Computed values

With DFT-PBE, we obtain for vanadium molybdenum carbide (VMoC₂) (P4/mmm, no. 123) an elastic stiffness coefficient c13 of 148.1 GPa, an elastic stiffness coefficient c33 of 672.1 GPa, an elastic stiffness coefficient c44 of 157.0 GPa, a Voigt-Reuss-Hill Poisson ratio ν_VRH of 0.247, a polycrystalline P-wave velocity of 8.927 km s⁻¹ and an aggregate shear-wave velocity VS of 5.176 km s⁻¹. With PBE+D3(BJ), we obtain for ordered AlAs₀.₅Sb₀.₅ (P4̄m2, no. 115) an elastic stiffness coefficient c13 of 46.29 GPa, an elastic stiffness coefficient c33 of 92.16 GPa, an elastic stiffness coefficient c44 of 43.66 GPa, a Voigt-Reuss-Hill Poisson ratio ν_VRH of 0.267, a calculated Vickers hardness (empirical relation) of 5.140 GPa and a polycrystalline P-wave velocity of 5.157 km s⁻¹. Calculations on LiSbS₂ (P3̄m1, no. 164) with DFT-PBEsol yield an elastic stiffness coefficient c13 of 21.09 GPa, an elastic stiffness coefficient c33 of 81.04 GPa, an elastic stiffness coefficient c44 of 20.00 GPa, a Voigt-Reuss-Hill Poisson ratio ν_VRH of 0.270, a polycrystalline P-wave velocity of 4.550 km s⁻¹ and an aggregate shear-wave velocity VS of 2.554 km s⁻¹. Calculations on gamma-Ag₃SI with r2SCAN+D4 yield an elastic stiffness coefficient c13 of 38.77 GPa, an elastic stiffness coefficient c33 of 64.78 GPa, an elastic stiffness coefficient c44 of 9.14 GPa, a Voigt-Reuss-Hill Poisson ratio ν_VRH of 0.393, a polycrystalline P-wave velocity of 3.116 km s⁻¹ and an aggregate shear-wave velocity VS of 1.310 km s⁻¹. With DFT (LDA), we obtain for B₂TaNbO₈ (I4̄m2, no. 119) an elastic stiffness coefficient c13 of 196.6 GPa, an elastic stiffness coefficient c33 of 659.2 GPa, an elastic stiffness coefficient c44 of 165.0 GPa, a Voigt-Reuss-Hill Poisson ratio ν_VRH of 0.266, a polycrystalline P-wave velocity of 8.819 km s⁻¹ and an aggregate shear-wave velocity VS of 4.979 km s⁻¹. Calculations on InGaS2 (R3m) with PBEsol+D3(BJ) yield an elastic stiffness coefficient c13 of 18.62 GPa, an elastic stiffness coefficient c33 of 55.93 GPa and an elastic stiffness coefficient c44 of 18.88 GPa. Calculations on GaAlAsSb (R3m, no. 160) with DFT-PBEsol yield an elastic stiffness coefficient c13 of 30.84 GPa, an elastic stiffness coefficient c33 of 121.0 GPa and an elastic stiffness coefficient c44 of 30.15 GPa. With DFT-PBE, we obtain for cesium rubidium iodide (Cs₂RbI₃) (I4/mmm, no. 139) an elastic stiffness coefficient c13 of 2.87 GPa, an elastic stiffness coefficient c33 of 19.91 GPa and an elastic stiffness coefficient c44 of 2.54 GPa. Calculations on ScGa2Al3N6 (P3m1) with DFT-PBE yield an elastic stiffness coefficient c13 of 96.33 GPa, an elastic stiffness coefficient c33 of 322.1 GPa, an elastic stiffness coefficient c44 of 66.52 GPa, a Voigt-Reuss-Hill Poisson ratio ν_VRH of 0.284, a polycrystalline P-wave velocity of 8.369 km s⁻¹ and an aggregate shear-wave velocity VS of 4.600 km s⁻¹. With rVV10, we obtain for Sc₂Ge₂Te₅ (P3̄m1, no. 164) an elastic stiffness coefficient c13 of 20.44 GPa, an elastic stiffness coefficient c33 of 54.78 GPa and an elastic stiffness coefficient c44 of 16.91 GPa. Experimentally, WSe2 (2H, P63/mmc) has a C33 of 52.1 GPa (few layers, 300 K, Raman spectroscopy with linear chain analysis) and a C44 of 18.6 GPa (few layers, 300 K, Raman spectroscopy with linear chain analysis). Calculations on tungsten selenide (WSe₂) (P6₃/mmc, no. 194) (in the WS₂ lattice) with optB88-vdW yield an elastic stiffness coefficient c13 of 51.13 GPa, an elastic stiffness coefficient c33 of 161.9 GPa, an elastic stiffness coefficient c44 of 41.76 GPa and a Voigt-Reuss-Hill Poisson ratio ν_VRH of 0.251. With DFT (LDA), we obtain for SnSiS4 (P-4m2) an elastic stiffness coefficient c13 of 17.80 GPa, an elastic stiffness coefficient c33 of 34.54 GPa, an elastic stiffness coefficient c44 of 14.05 GPa and a Voigt-Reuss-Hill Poisson ratio ν_VRH of 0.282. With DFT-PBE, we obtain for lithium yttrium telluride (LiYTe₂) (R3m, no. 160) an elastic stiffness coefficient c13 of 12.41 GPa, an elastic stiffness coefficient c33 of 22.88 GPa, an elastic stiffness coefficient c44 of 2.12 GPa, a Voigt-Reuss-Hill Poisson ratio ν_VRH of 0.400, a polycrystalline P-wave velocity of 2.442 km s⁻¹ and an aggregate shear-wave velocity VS of 0.998 km s⁻¹. In experiments on unstrained CaMg2Sb2 (P-3m1), the longitudinal speed of sound is 4.33 km/s (polycrystal) and the transverse speed of sound is 2.716 km/s (polycrystal). With DFT-r2SCAN, we obtain for CaMg2Sb2 (P-3m1) (on the lattice of CaMg2Bi2) an elastic stiffness coefficient c13 of 14.36 GPa, an elastic stiffness coefficient c33 of 63.99 GPa, an elastic stiffness coefficient c44 of 24.56 GPa, a Voigt-Reuss-Hill Poisson ratio ν_VRH of 0.198, a polycrystalline P-wave velocity of 4.310 km s⁻¹ and an aggregate shear-wave velocity VS of 2.644 km s⁻¹. Calculations on yttrium gallium aluminum oxide (Y₂GaAlO₆) (P6̄m2, no. 187) with DFT-PBEsol yield an elastic stiffness coefficient c13 of 147.7 GPa, an elastic stiffness coefficient c33 of 264.8 GPa, an elastic stiffness coefficient c44 of 115.8 GPa, a Voigt-Reuss-Hill Poisson ratio ν_VRH of 0.306, a polycrystalline P-wave velocity of 7.457 km s⁻¹ and an aggregate shear-wave velocity VS of 3.946 km s⁻¹. With DFT-PBEsol, we obtain for CuAl₃ intermetallic (P3̄m1, no. 164) an elastic stiffness coefficient c13 of 75.17 GPa, an elastic stiffness coefficient c33 of 151.6 GPa, an elastic stiffness coefficient c44 of 41.43 GPa, a Voigt-Reuss-Hill Poisson ratio ν_VRH of 0.330, a polycrystalline P-wave velocity of 5.987 km s⁻¹ and an aggregate shear-wave velocity VS of 3.014 km s⁻¹.